niobium phosphide NbP (I41md), pressure: 2.5 GPa by optB88-vdW => V/N 16 Å³/atom
indium gallium aluminum phosphide InGaAlP3 (P3m1) by r2SCAN => V/N 22 Å³/atom
Ge2BiSb3Te8, 2D form by r2SCAN => length of lattice vector a 4.260 Å, lattice parameter b 7.386 Å, ⟨d_NN⟩ 2.954 Å, thickness t measured between outermost atomic centres 11.26 Å, distance from bismuth to the closest atom in its first coordination shell 3.085 Å, longest Bi–X distance (X = first-shell neighbor) 3.200 Å
Au2Cu2InSn (I4mm), +1.12% shear strain between [110] and [001] by PET-OMAD-S (machine-learned potential) => strain-induced change in total energy 0.183 meV per atom, shear stress 0.295 GPa
WC-type MoN (P-6m2) by r2SCAN => DOS near E_F (about ±0.2 eV) 0.531 states/eV per atom, average Fermi velocity 6.469 10⁵ m/s
WMoSe4 (P-3m1), -1.5% biaxial strain in the (0001) plane by rev-vdW-DF2 => strain-induced change in total energy 6.730 meV per atom, mean in-plane stress (negative in compression) -3.475 GPa
tantalum chromium nitride Ta2CrN3 (P-62m) by MACE-MPA-0 (machine-learned potential) => lowest zone-center optical phonon frequency (negative if imaginary) -134.0 1/cm
Mo2SSe3 (P3m1), +0.75% biaxial strain in the (0001) plane by PBE+D3(BJ) (remark: doubtful) => static dielectric constant ε_0 15
Pd-Ni compound Pd3Ni5 (P2/m) by PBEsol => V/N 12 Å³/atom
BiTaSe4 (P-6m2), +3% biaxial strain in the (0001) plane by PBE+D3(BJ) => V/N 25 Å³/atom
InBGaAl2As5 (R3m) by PET-OMAD-S (machine-learned potential) => ΔH_f -0.1 eV atom⁻¹
Zn2Cd4S3Se3 (P3m1) by PBEsol => harmonic mean of the directional hole effective masses 0.272 m₀, Voigt–Reuss–Hill shear modulus 19.09 GPa, Young's modulus (Voigt–Reuss–Hill average) 51.73 GPa, c11 82.75 GPa, c12 47.32 GPa
InCuO (Cmme) by LDA => ΔH_f -0.6 eV atom⁻¹
sodium ytterbium selenide NaYbSe2 (R-3m), under uniaxial strain of -3% in the [1-100] direction by PBE (remark: 4f levels left out) => tension-positive uniaxial stress -2.408 GPa
molybdenum germanide Mo5Ge3 (I4/mcm), +0.8% equibiaxial strain in (001) by PET-MAD-S 1.6 (machine-learned potential) => strain-induced change in total energy 2.431 meV per atom, mean in-plane stress (negative in compression) 3.232 GPa
C3Si7 (Imm2) by GFN1-xTB (tight binding) (remark: doubtful: it relaxed to a cell whose proportions differ from the given one's by over 8%; without LO-TO splitting) => highest-frequency Γ mode without LO–TO splitting 615 1/cm
ZrTa2C3 (C2/m), C2/m order with 50% unlike pairs by PET-MAD-S 1.6 (machine-learned potential) => ΔH_f -0.8 eV atom⁻¹
scandium aluminum oxide ScAlO3 (C2/c) by r2SCAN => theoretical band gap 4.5 eV
V7SnO12 (P1) by PBE+U => length of lattice vector a 6.534 Å, lattice parameter b 6.539 Å, c 6.564 Å
AgCuO4 (Amm2), at 5 GPa by PBEsol => theoretical band gap 0.0 eV
ZnGeAs2 (R3m), [1-100]–[0001] shear strain: +3.6% by PBE (remark: doubtful: the k-mesh, or the interpolation on it, may be too coarse) => DOS near E_F (about ±0.2 eV) 0.156 states/eV per atom, average Fermi velocity 4.597 10⁵ m/s
GeSi2C3 (P3m1), on the lattice of SnSi2C3 by HSE06 => theoretical band gap 2.8 eV
Mn2Sb2Te5 (P-3m1) by r2SCAN => maximum local spin moment 4.386 μB
rock-salt CsBr (Fm-3m) by r2SCAN (remark: without LO-TO splitting) => highest-frequency Γ mode without LO–TO splitting 74 1/cm; vs expt.: CsBr (Pm-3m): highest zone-centre phonon 76.39 cm⁻¹ (measured phonon dispersion)
Au-Pb compound Au2Pb (Fd-3m) by PBEsol (remark: doubtful: differences from other cells or methods may come from unequal k-meshes, smearings or other settings) => compression modulus 106 GPa
tantalum niobium carbide TaNbC (P3m1), +3% equibiaxial strain in (11-20) by PBEsol => V/N 14 Å³/atom
ordered Ge0.25Si0.75O2 (P3), +2.4% equibiaxial strain in (0001) by PBEsol => V/N 17 Å³/atom
wurtzite GaN (P63mc), +2% equibiaxial strain in (0001) by Stillinger-Weber (force field) => strain-induced change in total energy 11.54 meV per atom, mean in-plane stress (negative in compression) 7.906 GPa
Co-Pd-Ni compound CoPd3Ni2 (Amm2) by PBEsol => V/N 13 Å³/atom
zirconium vanadium nitride ZrV2N3 (Immm) by MACE-MPA-0 (machine-learned potential) (remark: without LO-TO splitting) => highest-frequency Γ mode without LO–TO splitting 546 1/cm
Ge2PBr, sheet, +1.2% uniaxial strain along a shortest lattice vector by SCAN => EA 4.5 eV
Cu3TeS3Cl (R3m), +1% biaxial strain in the (0001) plane by PBEsol (remark: doubtful) => m_e* 0.35 m₀